Task: estimate the HISS result for a (010)-oriented Zr2TiN2 surface in C2/m, no. 12 (4.6 Å thick layer).
Answer: calculated E_gap 0.00 eV

Q: What does hybrid DFT (HSE06) give for a (110)-oriented film of LaSb (lanthanum monoantimonide) (~15 Å thick, outermost La replaced by Gd)?
A: The calculated E_gap is 0.00 eV.

Q: What does hybrid DFT (HSE06) give for ordered Sr1.5Ca2.5NiS6 in R32, no. 155?
A: The calculated E_gap is 1.12 eV.

Task: estimate the mBEEF result for LiTl in Pm-3m.
Answer: calculated E_gap 0.00 eV

Q: What does HISS+SOC give for the (110) surface of Zr3Au in P4/mmm (6.8 Å film)?
A: The calculated E_gap is 0.00 eV.
In the lab, bulk Zr3Au (Pm-3n) shows a band gap of 0 eV (a metal, no gap).

Task: estimate the HSE12 result for the (110) surface of β-TaNO in P21/c (7.0 Å film).
Answer: calculated E_gap 3.27 eV
When bulk TaNO (P21/c) is measured, the band gap is 2.5 eV (approximate value).

Q: What does HSEsol+SOC give for the (110) surface of TiV2Mo in F-43m (6.5 Å film)?
A: The calculated E_gap is 0.00 eV.

Task: estimate the GW (G₀W₀@r2SCAN) result for ordered Mg0.25Zn0.75S0.5Te0.25Se0.25 in Pm, no. 6.
Answer: calculated E_gap 2.54 eV

Q: What does hybrid DFT (HSE06) give for Sc2TaB2 in C2/c?
A: The calculated E_gap is 0.00 eV.

Task: estimate the DFT (r2SCAN) result for a (001)-oriented surface of BaBiBO4 (barium bismuth oxyborate) in C2/m, no. 12 (12.8 Å thick layer).
Answer: calculated E_gap 4.07 eV

Task: estimate the LDA (VWN) result for a (10-10)-oriented Pd3Cu surface in P6_3/mmc, no. 194 (9.3 Å thick layer).
Answer: calculated E_gap 0.00 eV

Q: What does vdW-DF give for a (010)-oriented AuAgBiSe3 surface in P2_1/m, no. 11 (6.1 Å thick layer)?
A: The calculated E_gap is 0.00 eV.

Q: What does DD-r2SCANH give for Ba2CN2BrI in P1, no. 1?
A: The calculated E_gap is 6.13 eV.

Q: What does DFT (PBEsol) give for LaY2Ag6Al6 in Fmmm?
A: The calculated E_gap is 0.00 eV.

Task: estimate the DFT (r2SCAN) result for a (010)-oriented CoGa2 surface in Fddd, no. 70 (6.5 Å thick layer).
Answer: calculated E_gap 0.00 eV

Task: estimate the WC result for Ge3Se2Te in P2_1/m, no. 11.
Answer: calculated E_gap 0.00 eV